Simulation summary

Crystal & Space group & System & experiment & Theory & Remark & Result \\
\hline
Al2NP & P3m1 & biaxial ε∥ = -1%, (0001) plane & - & r²SCAN & - & energy relative to the unstrained cell 2.535 meV/atom; mean in-plane stress, positive in tension -2.668 GPa \\
hafnium vanadium silicide HfV4Si3 & I4/mcm & - & - & r²SCAN & - & density of states within about 0.4 eV of the Fermi level 0.749 states/eV per atom \\
CaTiB4C4 & P4/m & -3% biaxial strain in the (001) plane, other dimensions held & - & GGA-PBEsol & - & density of states within about 0.2 eV of the Fermi level 0.134 states/eV per atom; energy relative to the unstrained cell 45.20 meV/atom; mean in-plane stress, positive in tension -27.82 GPa \\
wurtzite AlN & P63mc & +0.75% biaxial strain in the (0001) plane & unstrained AlN (P63mc): volume = 10.43 Å³/atom (diffraction) & MEAM (force field) & - & volume 11 Å³/atom \\
HgZnO2 & P3m1 & on the lattice of CdZnO2 & - & PBE0 & doubtful: the run may have ended in a false, metastable or unconverged electronic or spin state & calculated band gap 0.5 eV \\
intermetallic Co3Ag3In2Bi2 & Pmm2 & - & - & PET-OMat-S (machine-learned potential) & without LO-TO splitting & highest zone-center phonon frequency 251 cm-1 \\
Ti4CN3 & Pmmm & - & - & GGA-PBE & - & density of states within about 0.4 eV of the Fermi level 0.363 states/eV per atom \\
PtAl5 & P4/mmm & - & - & r²SCAN & - & density of states within about 0.2 eV of the Fermi level 0.364 states/eV per atom \\
cubic perovskite CaTiO3 & - & - & - & LDA & - & lowest optical phonon at the zone centre (negative if imaginary) -140.5 cm⁻¹ \\
InGa2PAs2 & P3m1 & - & - & PET-OMat-S (machine-learned potential) & - & formation energy -0.3 eV/atom \\
CrCoF2Cl2 & Cmmm & - & - & GGA-PBEsol & without LO-TO splitting & highest zone-center phonon frequency 436 cm-1 \\
cobalt thallium sulfide Co2TlS2 & I4/mmm & - & - & LDA & - & formation energy -0.5 eV/atom \\
Ni4GeSi3 & Pm & - & - & SevenNet-l3i5 (machine-learned potential) & - & formation energy -0.5 eV/atom \\
Zn5C2Te & P-62m & biaxial ε∥ = -1%, (0001) plane & - & MACE-MPA-0+D3(BJ) (machine-learned potential) & - & volume 16 Å³/atom \\
Ta2WGeSi4 & Pmm2 & - & - & TPSS & doubtful: it includes the strain energy of another functional's geometry & formation energy 0.0 eV/atom \\
Fe2Pd3Ag3 & P4mm & - & - & SevenNet-l3i5 (machine-learned potential) & - & bulk modulus 118 GPa \\
ordered W0.25Mo0.75O3 & Pm & +4.5% equibiaxial strain in (001), other strain components zero & - & GGA-PBE & - & hole mass (harmonic mean over directions) 2.209 m_e \\
molybdenum iron boride MoFe2B4 & Immm & under uniaxial strain of +0.75% in the [001] direction & - & MACE-MPA-0 (machine-learned potential) & - & energy relative to the unstrained cell 0.668 meV/atom; uniaxial stress, positive in tension 3.449 GPa \\
potassium lithium iron fluoride K2LiFe3F12 & C2/m & - & - & PBE+U & - & lattice constant a 12.53 Å; lattice constant b 7.456 Å; lattice constant c 7.297 Å; β of the conventional cell 123.7 ° \\
zirconium tin sulfide ZrSnS4 & - & isolated sheet & - & HSEsol & - & ionization energy 7.1 eV \\
intermetallic CoTi2 & Fm-3m & - & - & GGA-PBE & without LO-TO splitting & highest zone-center phonon frequency 265 cm-1 \\
ordered Sn0.5Ge0.5Se2 & - & isolated sheet & - & LDA & - & calculated smallest direct gap 0.373 eV \\
Zr3Se2S4 & P-1 & in the Sn3Se2S4 lattice & - & GLLB-SC & - & calculated smallest direct gap 2.101 eV \\
Sr2PbMgNb2O9 & P-3m1 & at 10 GPa & - & GGA-PBE & - & volume 12 Å³/atom \\
Hg3PAs & P-6m2 & in the Cd3PAs lattice & - & optB88-vdW & - & density of states within about 0.2 eV of the Fermi level 0.288 states/eV per atom \\
Nb4CN3 & Pm & biaxial ε∥ = -0.5%, (100) plane & - & GGA-PBE & - & longest distance from C to its first shell of neighbours 2.549 Å; strain normal to the (100) plane 0.728 % \\
tin fluoride SnF2 & P42/mnm & - & - & WC & - & calculated smallest direct gap 2.658 eV \\
monoclinic HfO2 & P21/c & biaxial ε∥ = -1.5%, (001) plane & unstrained HfO2 (monoclinic, P21/c): smallest direct gap = 5.61 eV (powder, 300 K, diffuse reflectance) & PW91 & - & calculated smallest direct gap 4.104 eV \\
Ag2CaNI & P4/mmm & in the Na2CaNI lattice & - & LDA & - & calculated band gap 0.0 eV \\
sodium lithium bismuth sulfide NaLi2Bi3S6 & C2/m & biaxial ε∥ = +1.5%, (010) plane & - & GGA-PBE & - & longest distance from S to its first shell of neighbours 2.925 Å; strain normal to the (010) plane -0.799 % \\
tantalum tungsten boride Ta6WB7 & C2/m & - & - & r²SCAN & - & density of states within about 0.4 eV of the Fermi level 0.213 states/eV per atom \\
Pb3CdSSe3 & R3m & biaxial ε∥ = +2%, (0001) plane & - & GGA-PBE & - & hole mass (harmonic mean over directions) 0.223 m_e; energy relative to the unstrained cell 5.210 meV/atom; mean in-plane stress, positive in tension 1.468 GPa \\